Calculations on B3 aluminum antimonide with HSEsol (remark: without LO-TO splitting) yield a highest zone-center phonon frequency of 323 cm⁻¹. In experiments on it, the highest zone-centre phonon is 319 cm⁻¹ (infrared reststrahlen reflectivity).
Calculations on La4As2O9 (P1) with r²SCANh (remark: without LO-TO splitting) yield a highest zone-center phonon frequency of 762 cm⁻¹.
Calculations on chalcopyrite ZnGeP2 (I-42d) with r2SCAN (remark: without LO-TO splitting) yield a highest zone-center phonon frequency of 393 cm⁻¹. In the lab, it shows a highest zone-centre phonon of 399 cm⁻¹ (optical phonon spectroscopy).
Calculations on SrTa6O16 (Cm) with r²SCANh (remark: without LO-TO splitting) yield a highest zone-center phonon frequency of 913 cm⁻¹.
Calculations on BiSbTeSe2 (R3m) with r²SCAN+rVV10 (remark: without LO-TO splitting) yield a highest zone-center phonon frequency of 186 cm⁻¹. Measurements on it find a highest zone-centre phonon of 186.6 cm⁻¹ (5 K, polarised Raman scattering).
Calculations on silicon monotelluride (SiTe) (Cmc2_1) with r²SCAN+rVV10 (remark: without LO-TO splitting) yield a highest zone-center phonon frequency of 508 cm⁻¹.
Calculations on CaCuGe2O6 (C2/c) with r²SCAN+U (remark: without LO-TO splitting) yield a highest zone-center phonon frequency of 844 cm⁻¹.
Calculations on Y2Ge2O7 (P41212) with r2SCAN (remark: without LO-TO splitting) yield a highest zone-center phonon frequency of 874 cm⁻¹.
With PBE0, we obtain for Rh2O3 (R-3c) (remark: without LO-TO splitting) a highest zone-center phonon frequency of 675 cm⁻¹.
Calculations on sodium orthotitanate (Na4TiO4) (P-1) with HSE06 (remark: without LO-TO splitting) yield a highest zone-center phonon frequency of 779 cm⁻¹.
With r2SCAN, we obtain for Ag3PS4 (Pmn21) (remark: without LO-TO splitting) a highest zone-center phonon frequency of 535 cm⁻¹.
Calculations on Ca3Ga2Ge3O12 garnet with r²SCANh (remark: without LO-TO splitting) yield a highest zone-center phonon frequency of 846 cm⁻¹.
Calculations on Y2ZrO5 (C2/c) with r2SCAN (remark: without LO-TO splitting) yield a highest zone-center phonon frequency of 736 cm⁻¹.
With r²SCANh, we obtain for calcium metavanadate (CaV2O6) (C2/m) (remark: without LO-TO splitting) a highest zone-center phonon frequency of 1027 cm⁻¹. In experiments on CaV2O6 (C2/m), the highest zone-centre phonon is 958 cm⁻¹ (powder, Raman spectroscopy).
With r²SCAN+rVV10, we obtain for barium zinc fluoride (BaZnF4) (Cmc2_1) (remark: without LO-TO splitting) a highest zone-center phonon frequency of 496 cm⁻¹.
Calculations on copper tantalum telluride (Cu3TaTe4) (P-43m) with HSEsol (remark: without LO-TO splitting) yield a highest zone-center phonon frequency of 232 cm⁻¹.
Calculations on ordered AgGaTe1.5Se0.5 (C2) with HSEsol (remark: without LO-TO splitting) yield a highest zone-center phonon frequency of 232 cm⁻¹.
With r²SCAN0, we obtain for LiMgGaF6 (P4_2nm) (remark: without LO-TO splitting) a highest zone-center phonon frequency of 627 cm⁻¹.
Calculations on Ba2InSbSe5 (Cmc2_1) with r²SCAN+rVV10 (remark: without LO-TO splitting) yield a highest zone-center phonon frequency of 236 cm⁻¹.
Calculations on Li4CoF7 (F-43m) with r²SCAN+U (remark: without LO-TO splitting) yield a highest zone-center phonon frequency of 675 cm⁻¹.
With r²SCANh, we obtain for Cu2MgSiSe2S2 (C2) (remark: without LO-TO splitting) a highest zone-center phonon frequency of 497 cm⁻¹.
Calculations on ordered Ba0.75Sr0.25O (Pm-3m) with r²SCANh (remark: without LO-TO splitting) yield a highest zone-center phonon frequency of 239 cm⁻¹.
Calculations on 2H-gallium(II) sulfide with r²SCAN+rVV10 (remark: without LO-TO splitting) yield a highest zone-center phonon frequency of 366 cm⁻¹. When it is measured, the highest zone-centre phonon is 360.7 cm⁻¹ (β, 293 K, A1g, Raman-active modes, Raman scattering).
With r2SCAN, we obtain for Na2SrAl4Si4O16 (Iba2) (remark: without LO-TO splitting) a highest zone-center phonon frequency of 1123 cm⁻¹.
Calculations on GeSi2O6 (C2/c) with r2SCAN (remark: without LO-TO splitting) yield a highest zone-center phonon frequency of 1153 cm⁻¹.
Calculations on BaSmCuS3 (Cmcm) with r²SCANh (remark: without LO-TO splitting) yield a highest zone-center phonon frequency of 322 cm⁻¹.
Calculations on MgCd3Te4 (Amm2) with r²SCANh (remark: without LO-TO splitting) yield a highest zone-center phonon frequency of 250 cm⁻¹.
With r2SCAN, we obtain for Ca3VN3 (Cmcm) (remark: without LO-TO splitting) a highest zone-center phonon frequency of 776 cm⁻¹.
With r2SCAN, we obtain for hafnon (hafnium silicate) (remark: without LO-TO splitting) a highest zone-center phonon frequency of 1028 cm⁻¹. When it is measured, the highest zone-centre phonon is 1022 cm⁻¹ (powder, Raman spectroscopy).
With HSEsol, we obtain for CuMg2InS4 (Pmn21) (remark: without LO-TO splitting) a highest zone-center phonon frequency of 365 cm⁻¹.
Calculations on In2GeTe4 (I-4) with r²SCAN+rVV10 (remark: without LO-TO splitting) yield a highest zone-center phonon frequency of 170 cm⁻¹.
Calculations on CaRh2O4 (Pnma) with r2SCAN (remark: without LO-TO splitting) yield a highest zone-center phonon frequency of 662 cm⁻¹.